Within PBE+D3(BJ), Bi2Se (space group P-3m1, no. 164) is found to have a N(E) within ~0.4 eV of EF of 0.420 states/eV per atom.
α-chromium metal was studied in r2SCAN meta-GGA, where its N(E) within ~0.2 eV of EF equals 0.609 states/eV per atom, its average Fermi velocity equals 5.673 10⁵ m/s, its Drude plasma energy ħω_p averaged over directions equals 7.213 eV and its directionally averaged resistivity–mean free path product equals 6.101 10⁻¹⁶ Ω m².
Mn5Si3 (space group P63/mcm) (-1.5% biaxial strain in the (0001) plane) was studied in r2SCAN meta-GGA, where its average volume per atom equals 10.7 Å³ per atom. Measurements on unstrained Mn5Si3 (P63/mcm) find a volume of 12.38 Å³/atom (diffraction).
Within PET-MAD-S 1.6 (machine-learned potential), Al2NP (space group R3m, no. 160) is found to have a minimum optical phonon frequency ω_min at the Γ point (imaginary modes negative) of 165.7 1/cm.
Within PW91, an atomically thin sheet of AgP2BiS6 (using the AgP2BiSe6 cell parameters) (remark: doubtful: a control may not isolate what it is meant to, or may not be quite as described) is found to have an EA of 4.51 eV.
Within PET-MAD-S 1.6 (machine-learned potential), InSb (space group Cmcm) is found to have an average volume per atom of 28.5 Å³ per atom. When InSb (F-43m) is measured, the volume is 33.85 Å³/atom (diffraction).
Within SevenNet-l3i5 (machine-learned potential), ThOs2B2 (space group Fddd, no. 70) (ε_biax = +1.5% in the (010) plane) (remark: without LO-TO splitting) is found to have a highest-frequency Γ mode without LO–TO splitting of 780 1/cm.
CdHg2SeTe2 (space group P3m1, no. 156) (sheared by +5.4% between the [1-100] and [11-20] axes) was studied in DFT (PBE), where its energy relative to the unstrained structure equals 4.481 meV per atom and its shear component of the stress tensor equals 0.814 GPa.